Q: What does DFT (PBEsol) give for Nb4AuGaC2 (space group P-6m2)?
A: The formation energy is -0.56 eV/atom.

Task: estimate the PET-OMAD-S (machine-learned potential) result for SrCaMgPSb (space group Cmc21, No. 36).
Answer: shear modulus (Hill average) 25.90 GPa, Young's modulus (Hill average) 63.81 GPa, Poisson's ratio (Hill average) 0.232, longitudinal speed of sound in a polycrystal 4.514 km/s, transverse speed of sound in a polycrystal 2.667 km/s and elastic Debye temperature 290.4 K

Q: What does DFT (r2SCAN) give for K2GeCl6 (space group I4/m, No. 87) (strained +3% in shear between [100] and [001])?
A: The mean distance to the nearest neighbour is 2.527 Å, the shortest distance from Cl to its first shell of neighbours is 2.305 Å and the longest distance from Cl to its first shell of neighbours is 2.310 Å.

Task: estimate the DFT (r2SCAN) result for Ir2CoAl3 (space group P-3m1, No. 164).
Answer: density 11.33 g/cm³, mean distance to the nearest neighbour 2.517 Å, lattice constant a 4.164 Å, lattice constant c 5.119 Å and mean distance from the Ir site to its 8 nearest neighbours 2.558 Å

Q: What does DFT (PBEsol) give for Cd4SSe2Te (space group Cm, No. 8)?
A: The electron effective mass is 0.06 m_e.

Q: What does SOGGA11 give for CsRbNa2S2 (space group P4mm) (remark: without LO-TO splitting)?
A: The highest zone-center phonon is 211 cm-1.

Q: What does DFT (r2SCAN) give for wurtzite MgTe (space group P63mc) (-3% uniaxial strain along [11-20])?
A: The energy relative to the unstrained cell is 3.755 meV/atom and the uniaxial stress, positive in tension is -1.201 GPa.

Q: What does PET-MAD-S 1.6 (machine-learned potential) give for BeZn2STeSe (space group C2)?
A: The bulk modulus is 64 GPa.

As measured, Na2TiF6 (P-3m1) has a volume of 13.93 Å³/atom (diffraction).
Q: What does PET-MAD-S 1.6 (machine-learned potential) give for Na2TiF6 (space group P-62m)?
A: The volume is 10.2 Å³/atom.

Task: estimate the DFT (r2SCAN) result for Sr2Ge (space group Fm-3m, No. 225) (remark: without LO-TO splitting).
Answer: highest zone-center phonon 125 cm-1

Task: estimate the DFT (PBEsol) result for AlB2-type VB2 (space group P6/mmm) (+3% shear strain between [0001] and [1-100]).
Answer: density of states within about 0.2 eV of the Fermi level 0.396 states/eV per atom, mean Fermi velocity 5.001 10⁵ m/s, energy relative to the unstrained cell 5.205 meV/atom and shear stress 7.273 GPa

Task: estimate the hybrid DFT (HSE06) result for Pd3Sn (space group Pmmn, No. 59).
Answer: calculated band gap 0.00 eV

Task: estimate the TASK result for Pb3ZnSTe2Se (space group Pm, No. 6) (uniaxially strained by -1.2% along [001]).
Answer: calculated band gap 1.67 eV

Task: estimate the WC result for HfS2 (space group Pbcn, No. 60) (remark: doubtful: it includes the strain energy of another functional's geometry).
Answer: formation energy -1.50 eV/atom

Task: estimate the DFT (r2SCAN) result for In3GaNAs3 (space group P3m1, No. 156) (remark: without LO-TO splitting).
Answer: highest zone-center phonon 500 cm-1

Task: estimate the PET-OMAD-S (machine-learned potential) result for Mg2CdZnO4 (space group R3m, No. 160).
Answer: volume 10.3 Å³/atom

Q: What does DFT (r2SCAN) give for Tl2H2I3Br (space group Fmm2, No. 42) (biaxial ε∥ = +1%, (001) plane)?
A: The energy relative to the unstrained cell is 0.558 meV/atom and the mean in-plane stress, positive in tension is 0.267 GPa.

Q: What does rVV10 give for NiO2 (space group P63mc, No. 186) (biaxial ε∥ = +1.5%, (0001) plane) (remark: doubtful: it relaxed to a cell whose proportions differ from the given one's by over 8%)?
A: The energy relative to the unstrained cell is 5.434 meV/atom and the mean in-plane stress, positive in tension is 5.691 GPa.

Task: estimate the rigid-ion Morse (force field) result for ZrSnO4 (space group I-4m2) (+1.6% biaxial strain in the (001) plane) (remark: without LO-TO splitting).
Answer: highest zone-center phonon 822 cm-1

Q: What does DFT (LDA) give for Sr6SnSiNF (space group F-43m, No. 216)?
A: The formation energy is -1.21 eV/atom.

Task: estimate the MACE-MPA-0 (machine-learned potential) result for Ba2SrTi3O9 (space group P3m1, No. 156).
Answer: volume 13.1 Å³/atom

Q: What does DFT (LDA) give for InAlTe3 (space group P21/m, No. 11) (remark: doubtful)?
A: The hole mass (harmonic mean over directions) is 0.478 m_e.

Q: What does optB88-vdW give for SrCd2Ag3 (space group P6/mmm, No. 191)?
A: The density of states within about 0.2 eV of the Fermi level is 0.315 states/eV per atom.

As measured, TeO2 (P41212) has a formation enthalpy of -322.4 kJ/mol (298 K).
Task: estimate the PBEsol+D3(BJ) result for TeO2 (space group Aea2, No. 41) (remark: doubtful: it relaxed to a cell whose proportions differ from the given one's by over 8%).
Answer: formation energy -0.86 eV/atom

Task: estimate the DFT (LDA) result for HfMn4Zn (space group F-43m, No. 216).
Answer: density of states within about 0.4 eV of the Fermi level 1.245 states/eV per atom

Q: What does DFT (r2SCAN) give for MgHgZn3Te5 (space group R3m, No. 160)?
A: The formation energy is -0.57 eV/atom.

Q: What does hybrid DFT (HSE06) give for purple plague (AuAl2)?
A: The density of states within about 0.2 eV of the Fermi level is 0.267 states/eV per atom and the mean Fermi velocity is 12.45 10⁵ m/s.

Task: estimate the PET-OMAD-S (machine-learned potential) result for HfCu (space group Pmma) (remark: doubtful).
Answer: lowest optical phonon at the zone centre (negative if imaginary) 19.78 cm⁻¹

Q: What does PBEsol+D3 give for AgInSTe (space group I212121, No. 24) (remark: doubtful: it includes the strain energy of another functional's geometry)?
A: The formation energy is -0.31 eV/atom.

When unstrained NbP2 (C2/m) is measured, the density is 5.392 g/cm³ (X-ray).
Q: What does DFT (r2SCAN) give for NbP2 (space group C2/m, No. 12) (uniaxially strained by +3.6% along [010])?
A: The lattice constant a is 8.855 Å, the lattice constant b is 3.414 Å, the lattice constant c is 7.497 Å, the density is 5.212 g/cm³, the mean distance to the nearest neighbour is 2.466 Å and the shortest distance from P to its first shell of neighbours is 2.192 Å.

Task: estimate the DFT (PBEsol) result for MgRh2Al (space group P4/mmm, No. 123).
Answer: bulk modulus 160 GPa

Q: What does DFT (PBEsol) give for HfTaN (space group P3m1, No. 156) (constrained to the HfZrN lattice)?
A: The density of states within about 0.2 eV of the Fermi level is 0.259 states/eV per atom, the mean Fermi velocity is 4.096 10⁵ m/s, the Drude plasma energy (mean over directions) is 3.030 eV, the Drude plasma energy (in the basal plane) is 2.772 eV, the Drude plasma energy (along c) is 3.490 eV and the resistivity times mean free path, ρλ (mean over directions) is 27.44 10⁻¹⁶ Ω m².